First-principles data

compound & symmetry & theory & result & experiment \\
\hline
Rb$_{3}$CaCr$_{2}$Br$_{9}$ & P-3m1, trigonal & HSE06 & calculated lowest direct bandgap 1.58 eV & - \\
Sr4Ti3O10 & I4/mmm & HSE06 & calculated lowest direct bandgap 3.71 eV; calculated band gap including spin-orbit coupling 3.36 eV & Sr4Ti3O10 (I4/mmm): band gap = 3.39 eV (film, 49.3 nm, in the basal plane, ellipsometry and reflectivity) \\
AgIn$_{3}$Te$_{4}$ & P-4m2, tetragonal & HSE06 & calculated lowest direct bandgap 0.95 eV; calculated band gap including spin-orbit coupling 0.34 eV; calculated smallest same-k valence-to-conduction gap with SOC 0.81 eV & - \\
Sn4SF6 & Cmc21 & HSE06 & calculated lowest direct bandgap 3.18 eV; calculated band gap including spin-orbit coupling 3.10 eV; calculated smallest same-k valence-to-conduction gap with SOC 3.10 eV & - \\
AgBi3O2(PO4)2 & P1 & HSE06 & calculated lowest direct bandgap 3.89 eV; calculated band gap including spin-orbit coupling 3.23 eV; calculated smallest same-k valence-to-conduction gap with SOC 3.44 eV & - \\
Rb$_{3}$Bi$_{2}$Br$_{9}$ & P2$_{1}$/c, monoclinic & HSE06 & calculated lowest direct bandgap 3.56 eV; calculated band gap including spin-orbit coupling 2.60 eV; calculated smallest same-k valence-to-conduction gap with SOC 2.60 eV & Rb3Bi2Br9 (orthorhombic, Pnma): band gap = 2.62 eV \\
Ra3Mg2As4 & C2/m & HSE06 & calculated lowest direct bandgap 0.30 eV; calculated band gap including spin-orbit coupling 0.18 eV; calculated smallest same-k valence-to-conduction gap with SOC 0.27 eV & - \\
Ca$_{3}$B$_{2}$S$_{6}$ & C2/c, monoclinic & HSE06 & calculated lowest direct bandgap 3.20 eV; calculated band gap including spin-orbit coupling 3.18 eV & - \\
KLiSrBr$_{4}$ & P2$_{1}$/m, monoclinic & HSE06 & calculated lowest direct bandgap 5.36 eV; calculated band gap including spin-orbit coupling 5.29 eV & - \\
Ba$_{3}$YSb$_{3}$ & C2/c, monoclinic & HSE06 & calculated lowest direct bandgap 0.96 eV; calculated band gap including spin-orbit coupling 0.68 eV; calculated smallest same-k valence-to-conduction gap with SOC 0.90 eV & - \\
CaV5O7 & P21/m & HSE06 & calculated lowest direct bandgap 1.13 eV & - \\
Mn(SO$_{2}$)$_{2}$(AsF$_{6}$)$_{2}$ & Fdd2, orthorhombic & HSE06 & calculated lowest direct bandgap 4.29 eV & - \\
CsV$_{2}$SbO$_{8}$ & P-3, trigonal & HSE06 & calculated lowest direct bandgap 4.59 eV; calculated band gap including spin-orbit coupling 4.45 eV; calculated smallest same-k valence-to-conduction gap with SOC 4.59 eV & - \\
PbPdPaSe$_{3}$ & P2$_{1}$/m, monoclinic & HSE06 & calculated lowest direct bandgap 1.61 eV & - \\
serpentine Ni$_{3}$Ge$_{2}$O$_{5}$(OH)$_{4}$ & P31m, trigonal & HSE06 & calculated lowest direct bandgap 3.15 eV & - \\
Tl3Cd2MnF9 & P-3m1 & HSE06 & calculated lowest direct bandgap 3.60 eV; calculated band gap including spin-orbit coupling 3.34 eV & - \\